compound & space group & system & method & remark & result & measured \\
\hline
NiSe & - & freestanding sheet, +1% biaxial strain in its plane & LDA & - & density of states N(E) averaged over approximately EF ± 0.2 eV 1.782 states/eV per atom; strain energy 1.574 meV per atom; mean in-plane 2D stress (positive = tensile) 0.334 N/m & - \\
Ce3Tl & Pm-3m & +3% biaxial strain in the (001) plane, other dimensions held & r2SCAN & - & density of states N(E) averaged over approximately EF ± 0.2 eV 1.708 states/eV per atom; average vF 0.930 10⁵ m/s; degree of spin polarisation around EF 74.64 %; largest local spin magnetic moment μ_spin 1.333 μ_B & - \\
TiPtPd2Si4 & Pm & - & r2SCAN & doubtful: it relaxed to a cell whose proportions differ from the given one's by over 8% & density of states N(E) averaged over approximately EF ± 0.2 eV 0.509 states/eV per atom & - \\
HfWSi4 & Amm2 & on the lattice of TiWSi4 & LDA & - & density of states N(E) averaged over approximately EF ± 0.2 eV 0.422 states/eV per atom & - \\
θ-CuGa2 & P4/mmm & +4.5% biaxial strain in the (001) plane, other dimensions held & r2SCAN & - & density of states N(E) averaged over approximately EF ± 0.2 eV 0.302 states/eV per atom; average vF 10.68 10⁵ m/s; average in-plane stress (σxx + σyy)/2 (tensile > 0) 6.516 GPa & - \\
B2 TiCo & - & - & PBE & - & density of states N(E) averaged over approximately EF ± 0.2 eV 0.893 states/eV per atom; average vF 3.463 10⁵ m/s; degree of spin polarisation around EF 43.17 %; largest local spin magnetic moment μ_spin 0.942 μ_B & - \\
PbSi5 & P3m1 & +1.2% uniaxial strain along [0001] & PBEsol & - & density of states N(E) averaged over approximately EF ± 0.2 eV 0.174 states/eV per atom; strain energy 1.315 meV per atom; uniaxial stress (tension positive) 1.422 GPa & - \\
CuI2 & P4/mmm & - & PBE+D3(BJ) & doubtful & density of states N(E) averaged over approximately EF ± 0.2 eV 0.567 states/eV per atom; average vF 5.807 10⁵ m/s & - \\
Ru2PtNi & P2/m & - & r2SCAN & - & density of states N(E) averaged over approximately EF ± 0.2 eV 1.446 states/eV per atom; average vF 3.177 10⁵ m/s & - \\
CoNiGeSi & Pm & +6.75% shear strain between [001] and [010] & PBE & - & density of states N(E) averaged over approximately EF ± 0.2 eV 0.385 states/eV per atom & - \\
Ba2ZrVO6 & P4/mmm & - & PBE & - & density of states N(E) averaged over approximately EF ± 0.2 eV 0.262 states/eV per atom; degree of spin polarisation around EF 99.50 %; largest local spin magnetic moment μ_spin 0.947 μ_B & - \\
VFe & Pm-3m & - & PBEsol & - & density of states N(E) averaged over approximately EF ± 0.2 eV 1.325 states/eV per atom; average vF 2.823 10⁵ m/s; degree of spin polarisation around EF 60.98 %; shear modulus (VRH average) 61.86 GPa; Young's modulus (Voigt–Reuss–Hill average) 170.6 GPa; C11 298.7 GPa & shear modulus 65.6 GPa (ultrasonic pulse-echo) \\
TaWMo2C4 & P-6m2 & +1.5% uniaxial strain along [1-100] & PBEsol & - & density of states N(E) averaged over approximately EF ± 0.2 eV 0.304 states/eV per atom; strain energy 0.749 meV per atom; uniaxial stress (tension positive) 1.770 GPa & - \\
RuNi & R-3m & - & rVV10 & - & density of states N(E) averaged over approximately EF ± 0.2 eV 1.284 states/eV per atom; average vF 3.771 10⁵ m/s & - \\
Cd3BiNAs2 & P-6m2 & at 6 GPa & PBE & - & density of states N(E) averaged over approximately EF ± 0.2 eV 0.243 states/eV per atom & - \\
Ta2CN & P4/nmm & - & PBE & - & density of states N(E) averaged over approximately EF ± 0.2 eV 0.359 states/eV per atom & - \\
FeCo2NiB4 & Pm & -1% uniaxial strain along [010] & PBEsol & doubtful & density of states N(E) averaged over approximately EF ± 0.2 eV 0.274 states/eV per atom & - \\
Y2GaP3 & P-6m2 & on the lattice of Sc2GaP3 & LDA & - & density of states N(E) averaged over approximately EF ± 0.2 eV 0.485 states/eV per atom & - \\
PdPtNi2 & R-3m & - & PBEsol & - & density of states N(E) averaged over approximately EF ± 0.2 eV 1.515 states/eV per atom; average vF 2.950 10⁵ m/s; degree of spin polarisation around EF -71.58 %; largest local spin magnetic moment μ_spin 0.797 μ_B & - \\
ordered Ta0.5Nb0.5S1.5Se0.5 & P3m1 & +1.6% biaxial strain in the (0001) plane & PBE+D3(BJ) & - & density of states N(E) averaged over approximately EF ± 0.2 eV 0.860 states/eV per atom; strain energy 6.723 meV per atom; average in-plane stress (σxx + σyy)/2 (tensile > 0) 3.554 GPa & - \\
FePt & Pm-3m & on the lattice of FeNi & PBEsol & - & density of states N(E) averaged over approximately EF ± 0.2 eV 1.378 states/eV per atom; average vF 3.504 10⁵ m/s; degree of spin polarisation around EF -47.72 %; largest local spin magnetic moment μ_spin 2.498 μ_B & unstrained FePt (CuAuI type, P4/mmm): ordered moment 2.8 μB (for Fe, 300 K, atomically ordered) \\
TaRh3 & Pm-3m & on the lattice of TaCo3 & PBE & - & density of states N(E) averaged over approximately EF ± 0.2 eV 0.400 states/eV per atom; average vF 6.752 10⁵ m/s; direction-averaged Drude plasma frequency 6.651 eV; directionally averaged resistivity–mean free path product 8.434 10⁻¹⁶ Ω m² & - \\
BaZrTe6 & Amm2 & +3% biaxial strain in the (001) plane & PBE+D3(BJ) & - & density of states N(E) averaged over approximately EF ± 0.2 eV 0.487 states/eV per atom; strain energy 21.03 meV per atom; average in-plane stress (σxx + σyy)/2 (tensile > 0) 3.285 GPa & - \\
beta-MoB & Cmcm & - & PBE & - & density of states N(E) averaged over approximately EF ± 0.2 eV 0.455 states/eV per atom; average vF 5.671 10⁵ m/s & - \\
La3Sc & Imm2 & +1.2% uniaxial strain along [010] & BLYP & doubtful: the average over energy may be far from the value at the Fermi level itself, and can even change the other way & density of states N(E) averaged over approximately EF ± 0.2 eV 1.889 states/eV per atom & - \\
CoNi3Si4 & Pm & - & PBEsol & - & density of states N(E) averaged over approximately EF ± 0.2 eV 0.268 states/eV per atom & - \\
fluorite-type Al2Cu & - & -3% biaxial strain in the (001) plane & PBEsol+D3(BJ) & - & density of states N(E) averaged over approximately EF ± 0.2 eV 0.272 states/eV per atom; average vF 11.06 10⁵ m/s; strain energy 17.77 meV per atom; average in-plane stress (σxx + σyy)/2 (tensile > 0) -6.318 GPa & - \\
Fe2Pt3Ni3 & Cmmm & -3% uniaxial strain along [010] & PBE & - & density of states N(E) averaged over approximately EF ± 0.2 eV 0.842 states/eV per atom; degree of spin polarisation around EF -55.26 %; largest local spin magnetic moment μ_spin 3.099 μ_B; strain energy 6.919 meV per atom; uniaxial stress (tension positive) -5.370 GPa & - \\
ordered Si0.5Sn0.5 & Pm-3m & - & PBEsol & doubtful & density of states N(E) averaged over approximately EF ± 0.2 eV 0.530 states/eV per atom & - \\
AgCuS2 & P21/c & +0.75% biaxial strain in the (001) plane & PBE & - & density of states N(E) averaged over approximately EF ± 0.2 eV 0.395 states/eV per atom; strain energy 0.436 meV per atom; average in-plane stress (σxx + σyy)/2 (tensile > 0) 0.536 GPa & - \\
SnSSe & R3m & on the lattice of WSSe & r2SCAN+rVV10 & - & density of states N(E) averaged over approximately EF ± 0.2 eV 0.530 states/eV per atom; average vF 7.692 10⁵ m/s & - \\
MgMnPCl & R3m & - & PBE & not the ground state & density of states N(E) averaged over approximately EF ± 0.2 eV 0.610 states/eV per atom; average vF 2.058 10⁵ m/s; degree of spin polarisation around EF -63.58 %; largest local spin magnetic moment μ_spin 3.750 μ_B & - \\